Simulation summary

Q: What does HSE06@PBE give for rhombohedral Bi1 Cs1 F4 in R-3m, rhombohedral (at p = 1.5 GPa)?
A: The calculated band-gap energy is 6.09 eV.

Q: What does WC give for GePb4C5 in R3m (remark: doubtful: it includes the strain energy of another functional's geometry)?
A: The ΔE_f is 1.22 eV atom⁻¹.

Task: estimate the GGA-PBE result for tetragonal Lu1 Mg1 O4 Y1 in I4mm, tetragonal.
Answer: ΔE_f -3.02 eV atom⁻¹

Q: What does PET-MAD-S 1.6 (machine-learned potential) give for LiAg2Al in Pm-3m?
A: The cell volume per atom is 15.6 Å³/atom.
Experiment gives LiAg2Al (Fm-3m) a volume of 15.74 Å³/atom (diffraction).

Q: What does PET-MAD-S 1.6 (machine-learned potential) give for rhombohedral C3 N1 Nb2 Zr2 in R-3m, rhombohedral?
A: The incompressibility is 236 GPa.

Q: What does GGA-PBE give for cubic C1 Hg1 Ru3 in Pm-3m, cubic (-2% strain applied along the [110] axis)?
A: The cell volume per atom is 13.7 Å³/atom.

Task: estimate the PBE0@PBE result for a freestanding sheet of As2 Te3 (in-plane strain: +0.8%, biaxial).
Answer: calculated direct gap E_g,dir 1.744 eV

Q: What does MACE-MPA-0 (machine-learned potential) give for rhombohedral O6 Si1 Sn1 Zn2 in R3, rhombohedral (remark: without LO-TO splitting)?
A: The highest optical phonon frequency at Γ is 659 cm-1.